We ran hybrid DFT (HSE06) on Zn2MgSeTe2 (#156) (at the lattice parameters of CdZn2SeTe2) and found that its calculated smallest direct gap is 1.661 eV.
When Ge2TiF8 (#12) is calculated with hybrid DFT (HSE06), the calculated smallest direct gap is 3.864 eV.
In experiments on AgInTe2 (I-42d) at ambient pressure, the smallest direct gap is 1.12 eV (300 K, absorption). When AgInTe2 (I-42d) (at 0.5 GPa) is calculated with DFT (r2SCAN), the calculated smallest direct gap is 0.576 eV.
We ran hybrid DFT (HSE06) on AlSiO3 (#162) (at the lattice parameters of InSiO3) and found that its calculated smallest direct gap is 3.947 eV.
We ran DFT-PBEsol on GaAl2BN4 (I-4) and found that its calculated smallest direct gap is 2.990 eV.
We ran hybrid DFT (HSE06) on Al2InP2Sb (#8) ([100] axis strained uniaxially by -1.2%) and found that its calculated smallest direct gap is 1.736 eV.
We ran rev-vdW-DF2 on rhombohedral MoS2 (+3% [0001] uniaxial strain, lateral dimensions fixed) and found that its calculated smallest direct gap is 1.745 eV.
We ran WC on Mg2Ba2SeS3 (#25) ([001] axis strained uniaxially by +2%) and found that its calculated smallest direct gap is 1.979 eV.
Experiment gives Mg0.5Zn0.5O (alloy, P63mc) a band gap of 4.5 eV (film). When ordered Mg0.5Zn0.5O (#129) (under biaxial strain of -3% in the (001) plane, other dimensions fixed) is calculated with hybrid DFT (HSE06), the calculated smallest direct gap is 5.252 eV.
When AlKSi (#187) is calculated with hybrid DFT (HSE06), the calculated smallest direct gap is 1.110 eV.
We ran HSEsol on AlGaB3N5 (#160) (ε_biax = -0.75% in the (0001) plane) and found that its calculated smallest direct gap is 4.713 eV, its strain energy is 1.853 meV atom⁻¹ and its avg. in-plane stress (+ = tension) is -5.247 GPa.
When BaLi2Te2 (#139) is calculated with rSCAN, the calculated smallest direct gap is 1.680 eV.
When HgSbO2I (P21/m) is calculated with hybrid DFT (HSE06) (remark: doubtful: it relaxed to a cell whose proportions differ from the given one's by over 8%), the calculated smallest direct gap is 2.759 eV, the reciprocal of the direction-averaged inverse hole effective mass is 1.037 m_e, the Hill shear modulus is 8.35 GPa, the E_VRH is 20.15 GPa, the Hill-averaged Poisson ratio is 0.207 and the longitudinal wave velocity of the polycrystalline aggregate is 1.911 km s⁻¹.
We ran DD-r2SCANH on GaLiRb2F6 (#225) and found that its calculated smallest direct gap is 12.57 eV.
We ran BEEF-vdW on SbInSe2 (#8) and found that its calculated smallest direct gap is 0.544 eV.
When LiLaPbSeTe2 (#63) is calculated with DFT-PBEsol, the calculated smallest direct gap is 1.522 eV.
We ran DFT (LDA) on ordered Ga0.25Al0.75P (#156) (at the lattice parameters of GaAl3As4) and found that its calculated smallest direct gap is 1.377 eV.
We ran hybrid DFT (HSE06) on Ga7PSb6 (#119) and found that its calculated smallest direct gap is 0.723 eV.
We ran WC on SrPdH6 (R-3m) (-2.25% uniaxial strain along [0001], other dimensions held) and found that its calculated smallest direct gap is 2.448 eV.
We ran PBEsol+D3(BJ) on Cs2ZnGeCl6 (Fm-3m) and found that its calculated smallest direct gap is 2.521 eV.
When RbScS2 (P63/mmc) is calculated with hybrid DFT (HSE06), the calculated smallest direct gap is 3.737 eV.
When orthorhombic ZnSiN2 is calculated with DFT-PBEsol, the calculated smallest direct gap is 3.600 eV.
Experimentally, HfO2 (P21/c) has a smallest direct gap of 5.61 eV (monoclinic, powder, 300 K, diffuse reflectance). We ran HSE12 on m-HfO2 and found that its calculated smallest direct gap is 6.220 eV.
In experiments on Al2GaN3 (alloy, P63mc), the band gap is 4.87 eV (film, optical transmittance and reflectance). When Al2GaN3 (#139) (ε_biax = -1.6% in the (001) plane) is calculated with DFT (LDA), the calculated smallest direct gap is 3.599 eV.